r2SCAN+rVV10 predicts that W3MoS8 [P-6m2, #187] (+1.2% uniaxial strain along [0001]) has a computed smallest valence-to-conduction band gap at the same k-point of 1.612 eV. As measured, Mo0.25W0.75S2 (alloy, P63/mmc) has a band gap of 2.27 eV (1 layer, 300 K, scanning tunnelling spectroscopy).